Simulation summary

Formula; Symmetry; Case; Functional; Remark; Result; experiment
HfTaGe; I4/mmm; -; PET-OMat-S (machine-learned potential); -; mean atomic volume 18.4 Å³/atom; -
tetragonal AuCuGa2La; I-4m2; -; r2SCAN+SOC; -; calculated E_gap 0.00 eV; -
Hf2VS4Se2; P3m1; -; HSE06+D3(BJ); doubtful; calculated E_gap 0.47 eV; -
tetragonal Cr3V2; I4/mmm; -1% (001) biaxial strain; PET-OMat-S (machine-learned potential); -; "strain energy E_s 3.227 meV/atom; average in-plane stress (tensile positive) -4.314 GPa"; -
Ni; R-3m; -; HSE; -; "average DOS within approximately ±0.2 eV of the Fermi level 0.313 states/eV per atom; spin polarisation of the electronic states near the Fermi level -33.13 %; maximum spin magnetic moment on a single atom 1.040 μ_B"; Ni (Fm-3m): ordered moment = 0.6 μB (for Ni, reduced to saturation at 0 K)
TaP; Cmcm; -1% biaxial strain in the (001) plane; GGA-PBEsol; -; mean atomic volume 14.7 Å³/atom; -
monoclinic GeMo2Si3V4Zr2; C2; -; GGA-PBEsol; -; formation energy -0.39 eV per atom; -
Y2Pt5Si2; P4/mmm; -; PBEsol+SOC; doubtful; average DOS within approximately ±0.2 eV of the Fermi level 0.385 states/eV per atom; -